Simulation summary

compound  space group  system  functional  calculated VBM–CBM gap [eV]  experiment
Ag<sub>2</sub>AuCu<sub>5</sub>  Amm2, no. 38  -  PBEsol  0.00  -
Sc<sub>3</sub>PtGaAl<sub>2</sub>SnGe  Ima2, no. 46  -  HSE06  0.00  -
BiSH  P3m1, no. 156  with the lattice vectors of BiSF  rev-vdW-DF2  0.70  -
B<sub>3</sub>N<sub>2</sub>P  Fmm2, no. 42  pressure: 2 GPa  PBE0  1.68  -
LiAlSe2  I-42d  -0.8% uniaxial strain along [100]  LDA  2.81  unstrained LiAlSe2 (Pna21): band gap 3.6 eV (powder, optical band gap)
Sc<sub>4</sub>SiGeO<sub>10</sub>  I-4m2, no. 119  applied [110]–[001] shear of +4.5%  RS-DDH  5.38  -
Ca<sub>2</sub>SnPbAsP  P4mm, no. 99  +1% biaxial strain parallel to (001)  HSE06  0.00  -
In2GaBNP3  P1  -1% biaxial strain in the (010) plane  GW (G₀W₀@r²SCAN)  0.68  -
Mg<sub>4</sub>CdZnS<sub>6</sub>  P2/m, no. 10  pressure: 2 GPa  r²SCAN+D4  2.03  -
NbSTe  Cm, no. 8  -  rev-vdW-DF2  0.00  -
YP  Cmcm, no. 63  -  PBEsol  0.00  YP (Fm-3m): band gap 1.0 eV
V<sub>2</sub>TiReS<sub>8</sub>  Amm2, no. 38  -  r²SCAN+D3(BJ)  0.00  -